First-principles data

compound	space group	case	experimental value	theory	calculated energy gap [eV]
Ti$_2$CuAl	P3m1	-	-	r²SCAN+SOC	0.00
wurtzite AlN	P63mc	at 5 GPa	AlN (wurtzite, P63mc) at ambient pressure: band gap 6.2 eV (298 K)	GGA-PBEsol	4.31
TaPd$_2$	Immm	-	-	r²SCAN	0.00
KTaO3	Pm-3m	-	band gap 3.5 eV (powder, diffuse reflectance)	GGA-PBEsol	2.08
zinc-blende GaP	F-43m	+2.4% biaxial strain in the (001) plane	unstrained GaP (zincblende, F-43m): band gap 2.25 eV (300 K)	SCAN	1.44
zinc-blende CdS	F-43m	-	band gap 2.53 eV (zincblende)	PBE0	2.86
CsRbCl2	P4/mmm	-	-	GGA-PBEsol	4.68
TiSiC2	R3m	+2% biaxial strain in the (0001) plane	-	GW (G0W0 from PBE)	1.79
zincblende indium(III) antimonide	-	at 2 GPa	InSb (zincblende, F-43m) at ambient pressure: band gap 0.18 eV (298 K)	PBEsol0	1.02
AlCu	P4/nmm	using the TiCu cell parameters	unstrained AlCu (C2/m): band gap 0 eV (metallic, no gap)	GGA-PBEsol	0.00
K$_4$HBr$_3$	Pm$\bar{3}$m	-	-	GGA-PBE	3.33
CuPt	P4/mmm	-	-	PW91	0.00
cristobalite-type boron arsenate	-	at 5 GPa	-	HSE06+D3(BJ)	6.51
GaBAs$_2$	R3m	-	-	HSE	0.94
zinc-blende BP	F-43m	-	band gap 2.1 eV (indirect)	PBE0	2.75
ordered K$_{0.75}$Na$_{0.25}$F	Pm$\bar{3}$m	-	-	PBE0@PBE	8.74
B1 rubidium iodide	-	at 1 GPa	RbI (rocksalt, Fm-3m) at ambient pressure: band gap 6.1 eV	GW (G0W0 from PBE)	6.08
ordered In$_{0.5}$Al$_{0.5}$P	P$\bar{4}$m2	-	In0.5Al0.5P (alloy, F-43m): smallest direct gap 2.69 eV (film, 5 K)	LDA	1.49
half-Heusler HfPtGe	F$\bar{4}$3m	(110) in-plane biaxial strain of -1%	-	r²SCAN	1.24
AlB2-type niobium diboride	-	-1% [0001] uniaxial strain	unstrained NbB2 (P6/mmm): band gap 0 eV (a metal, no gap)	LDA	0.00
c-boron nitride	-	at 10 GPa	BN (zinc blende, F-43m) at ambient pressure: band gap 6.1 eV (indirect)	HSE06@PBE	5.90
cubic calcium fluoride	-	at 4 GPa	CaF2 (Fm-3m) at ambient pressure: band gap 12.6 eV	HSE	9.76
SnCu$_2$	I4/mmm	-	-	GGA-PBEsol	0.00
bcc Sn	Im-3m	-	Sn (α): band gap 0.0 eV (0 K, direct)	PBEsol+SOC	0.00